{"compound": "Al2PAs", "space_group": "P3m1", "system": "+1.2% biaxial strain in the (0001) plane", "method": "PBE", "volume [Å³ per atom]": 23}
{"compound": "BaGeO2S", "space_group": "P4/mmm, #123", "method": "PBE", "volume [Å³ per atom]": 16}
{"compound": "Sn3ZnO4", "system": "sheet, +3% biaxial strain in its plane", "method": "PBE", "calculated band gap [eV]": 2.4}
{"compound": "Mo3ReS5Se3", "space_group": "P3m1, #156", "system": "uniaxial strain ∥ [11-20]: -1.2%", "method": "optB88-vdW", "calculated band gap [eV]": 0.0}
{"compound": "GeHfO4", "space_group": "P6_3mc, #186", "method": "HSEsol", "calculated smallest direct gap [eV]": 6.276}
{"compound": "α-PtO2", "space_group": "P-3m1", "system": "+1.2% biaxial strain in the (0001) plane", "method": "PBE+D3(BJ)", "lattice constant a [Å]": 3.184, "lattice constant c [Å]": 4.085, "density [g/cm³]": 10.51, "mean distance to the nearest neighbour [Å]": 2.053, "shortest distance from O to its first shell of neighbours [Å]": 2.053, "longest distance from O to its first shell of neighbours [Å]": 2.053, "expt.": "unstrained PtO2 (P-3m1): density = 10.2 g/cm³; unstrained PtO2 (hexagonal, P-3m1): a = 3.08, c = 4.19 Å"}
{"compound": "ScPbAsI2", "space_group": "P-6m2, #187", "method": "rVV10", "volume [Å³ per atom]": 41}
{"compound": "ordered Sc0.5Ga0.5N", "space_group": "P3m1, #156", "system": "(11-20) biaxial strain, ε = +1%", "method": "LDA", "calculated band gap [eV]": 2.0}
{"compound": "CaZnO2", "space_group": "R3m, #160", "system": "ordering with R3m symmetry, 38% of pairs unlike", "method": "PBEsol", "remark": "doubtful", "hole mass (harmonic mean over directions) [m_e]": 1.207}
{"compound": "zinc-blende BP", "system": "uniaxial strain ∥ [111]: -0.5%", "method": "PBE+D3(BJ)", "remark": "without LO-TO splitting", "highest zone-center phonon [cm⁻¹]": 828, "expt.": "unstrained BP (zinc blende, F-43m): highest zone-centre phonon = 794 cm⁻¹ (300 K, Raman scattering)"}
{"compound": "Ge3SeTe2", "space_group": "C2/m, #12", "method": "r2SCAN", "volume [Å³ per atom]": 25}
{"compound": "TaNbO5", "space_group": "Pmmm, #47", "method": "PBE", "remark": "doubtful: it includes the strain energy of another functional's geometry", "energy relative to the P2/m order [meV/atom]": -0.107}
{"compound": "cubic NaTaO3", "space_group": "Pm-3m", "method": "LDA", "remark": "without LO-TO splitting", "highest zone-center phonon [cm⁻¹]": 613}
{"compound": "ordered K0.5Li0.5TaO3", "space_group": "R3m, #160", "method": "LDA", "remark": "doubtful", "hole mass (harmonic mean over directions) [m_e]": 2.011}
{"compound": "2H-CuScO2", "system": "ε_biax = -3% in the (0001) plane, all other strains zero", "method": "PBEsol", "electron effective mass [electron masses]": 1.00}
{"compound": "CdCoS2", "space_group": "R3m, #160", "method": "LDA", "remark": "doubtful", "volume [Å³ per atom]": 18}
{"compound": "HfTiV2O8", "space_group": "Cm", "system": "-1.2% biaxial strain in the (010) plane", "method": "PBEsol", "magnetic moment [μB per atom]": 0.2}
{"compound": "ordered Mg0.5Cd0.5S", "space_group": "P3m1, #156", "method": "PBEsol", "static dielectric constant": 8}
{"compound": "fluorite-type LaH2", "space_group": "Fm-3m", "system": "+1.5% uniaxial strain along [001]", "method": "PBE+D3(BJ)", "lowest optical phonon at the zone centre (negative if imaginary) [cm⁻¹]": 829.6}
{"compound": "ordered RuGe0.25Si0.75", "space_group": "R3, #146", "method": "PET-OMat-S (machine-learned potential)", "remark": "without LO-TO splitting", "highest zone-center phonon [cm⁻¹]": 420}
{"compound": "ordered Ge0.2Si0.8C", "space_group": "I-4m2, #119", "method": "PET-OMat-S (machine-learned potential)", "volume [Å³ per atom]": 11}
{"compound": "Mo6Cr7", "space_group": "R-3m", "method": "PBEsol", "density of states within about 0.4 eV of the Fermi level [states/eV per atom]": 1.171}
{"compound": "ZnRuPBi", "space_group": "R3m, #160", "method": "SevenNet-0 (machine-learned potential)", "formation energy [eV per atom]": 0.0}
{"compound": "Nb4WSi", "space_group": "P4/mcc", "method": "MACE-MPA-0 (machine-learned potential)", "remark": "without LO-TO splitting", "highest zone-center phonon [cm⁻¹]": 293}
{"compound": "MnFeNi2", "space_group": "Pmmm, #47", "system": "+2.4% shear deformation between [010] and [001]", "method": "PBEsol", "remark": "not the ground state", "density of states within about 0.2 eV of the Fermi level [states/eV per atom]": 1.256, "mean Fermi velocity [10⁵ m/s]": 2.231, "spin polarisation near the Fermi level [%]": 38.79, "largest spin moment on one atom [μB]": 2.278, "energy relative to the unstrained cell [meV/atom]": 2.852, "shear stress [GPa]": 3.582}
{"compound": "MoSeTe", "system": "sheet", "method": "LDA", "remark": "without LO-TO splitting", "highest zone-center phonon [cm⁻¹]": 325}
{"compound": "Au2PbP2", "space_group": "Cmcm, #63", "system": "(001) biaxial strain, ε = +1.5%", "method": "vdW-DF-cx", "density of states within about 0.2 eV of the Fermi level [states/eV per atom]": 0.340, "energy relative to the unstrained cell [meV/atom]": 5.004, "mean in-plane stress, positive in tension [GPa]": 2.492}
{"compound": "ordered TiS1.5Se0.5", "space_group": "P3m1, #156", "method": "r2SCAN", "density of states within about 0.2 eV of the Fermi level [states/eV per atom]": 0.153}
{"compound": "Hf3P2S3", "space_group": "P-62m, #189", "system": "(0001) biaxial strain, ε = +1%", "method": "PBE", "density of states within about 0.2 eV of the Fermi level [states/eV per atom]": 0.138, "energy relative to the unstrained cell [meV/atom]": 3.464, "mean in-plane stress, positive in tension [GPa]": 3.109}
{"compound": "gray tin (Sn)", "method": "PBE", "calculated band gap [eV]": 0.0, "expt.": "band gap = 0.0 eV (α (gray tin), zero-gap)"}
{"compound": "HfZr2GeO8", "space_group": "P-4m2", "method": "LDA", "remark": "doubtful: it includes the strain energy of another functional's geometry", "formation energy [eV per atom]": -3.2}
{"compound": "ordered Cd0.6Zn0.4Se", "space_group": "R3m, #160", "method": "r2SCAN", "electron effective mass [electron masses]": 0.10}